Calculated properties

crystal & symmetry & lab value & functional & result \\
\hline
BaFe2O3Se & P-31m, No. 162 & - & PBE & formation energy -1.53 eV/atom \\
Zr6CoSb2 & P-62m, No. 189 & - & PBE & net magnetic moment 0.00 μB/atom \\
BeSiO3 & R-3c, No. 167 & - & HSE06 & calculated band gap 8.12 eV \\
BaMnSi & P4/nmm, No. 129 & - & r²SCAN & largest atomic moment 3.93 μB; magnetisation 0.00 T; size of the spin polarisation at Fermi level 0.0 %; lead of parallel spins over the best other order -190 meV per magnetic atom \\
LaHfO2N & I212121, No. 24 & - & HSE06 & net magnetic moment 0.00 μB/atom \\
CaLu2O2F4 & P-3m1, No. 164 & - & HSE06 & net magnetic moment 0.00 μB/atom \\
β-TiCl3 & - & volume = 24.77 Å³/atom (diffraction) & HSE06+D3 & volume 23.5 Å³/atom \\
Ca4LaMg4In & P4/m, No. 83 & - & r²SCAN & volume 30.7 Å³/atom \\
Lu2O2(SO3) & Cc, No. 9 & - & r²SCAN & net magnetic moment 0.00 μB/atom \\
MoRe & Pm-3m & - & PBE & shear modulus 125 GPa; Young's modulus 330 GPa \\
CaMg4O5 & C2/m, No. 12 & - & r²SCAN & formation energy -2.95 eV/atom \\
Mn2Co3NiGe2 & Pn-3m, No. 224 & - & r²SCAN & net magnetic moment 1.38 μB/atom \\
HfNF & P4/nmm, No. 129 & - & PBE & calculated band gap 1.83 eV \\
Sr3Ir2O9 & C2, No. 5 & - & r2SCAN+rVV10 & net magnetic moment 0.00 μB/atom \\
NaMn2HS2 & I4mm & - & r²SCAN & net magnetic moment 0.00 μB/atom \\
Mg2AlTaO6 & R3 & - & HSE06 & calculated least direct gap 6.26 eV \\